DFT results

ordered ZnS0.25Se0.5Te0.25 (space group #115); PBEsol; volume 23 Å³ per atom
Hf5Se4 (space group #87); r2SCAN; volume 21 Å³ per atom
WTaTe4 (space group #35); r²SCAN+rVV10; volume 27 Å³ per atom
ilmenite NiTiO3 (space group #148); PBEsol; volume 10 Å³ per atom [measured: volume = 10.11 Å³/atom (diffraction)]
cubic TiS2 (space group Fd-3m), -1% biaxial strain in the (110) plane; PET-OMAD-S+D3(BJ) (machine-learned potential); volume 17 Å³ per atom [measured: unstrained TiS2 (C2/m): volume = 39.12 Å³/atom (diffraction)]
tetragonal Mo2B, +3% equibiaxial strain in (100); PBEsol; volume 12 Å³ per atom [measured: unstrained Mo2B (I4/mcm): volume = 12.15 Å³/atom (diffraction)]
Ce2AgAuSi2 (space group #156); PBEsol; volume 21 Å³ per atom
L12 Ag3In, +1.2% [110] uniaxial strain; PBEsol; volume 18 Å³ per atom [measured: unstrained Ag3In (Pm-3m): volume = 17.79 Å³/atom (diffraction)]
Cs4CdZnSn2 (space group C2/m); r2SCAN; volume 45 Å³ per atom
Cu3AuIn5Sn3 (space group Cm); PBEsol; volume 22 Å³ per atom
Ru2CuAl6 (space group #12), +1.2% [100] uniaxial strain; SevenNet-l3i5 (machine-learned potential) (remark: doubtful: it relaxed to a cell whose proportions differ from the given one's by over 8%); volume 14 Å³ per atom
GeS2 (space group #122), +2% equibiaxial strain in (100); LDA; volume 22 Å³ per atom [measured: unstrained GeS2 (I-42d): volume = 22.88 Å³/atom (diffraction)]
W3Ga (space group #223); MACE-MPA-0 (machine-learned potential); volume 16 Å³ per atom
Cs2FeF6 (space group P-3m1), spins ferromagnetic; PBEsol; volume 18 Å³ per atom
Rh4Ni2Pd3 (space group #71); r2SCAN; volume 14 Å³ per atom
C18H10F6 (space group #2), at 4 GPa; r²SCAN+D3(BJ); volume 8 Å³ per atom [measured: C18H10F6 (P-1) at ambient pressure: volume = 10.45 Å³/atom (183 K, diffraction)]
Hf5Ga2B3 (space group #166); PBEsol; volume 16 Å³ per atom
Pb2Zn3Se3Te2 (space group #160), at 1 GPa; r2SCAN; volume 30 Å³ per atom
ZrPtSi (space group #189); LAK; volume 17 Å³ per atom [measured: ZrPtSi (Pnma): volume = 16.17 Å³/atom (295 K, diffraction)]
MnPd6In (space group #123); MS2; volume 15 Å³ per atom
Mn3PtPd2 (space group #123); PBEsol (remark: not the ground state); volume 14 Å³ per atom
UNiGa5 (space group P4/mmm); HSE06 (remark: not the ground state; doubtful: the cells may be in different spin or electronic states, so their differences needn't come from the stated change); volume 17 Å³ per atom [measured: volume = 17.32 Å³/atom (diffraction)]
AuIF6 (space group #225); PET-MAD-S 1.6 (machine-learned potential); volume 21 Å³ per atom
C8H8O2Te2 (space group #2), -0.5% equibiaxial strain in (001); HSE06+D3; volume 12 Å³ per atom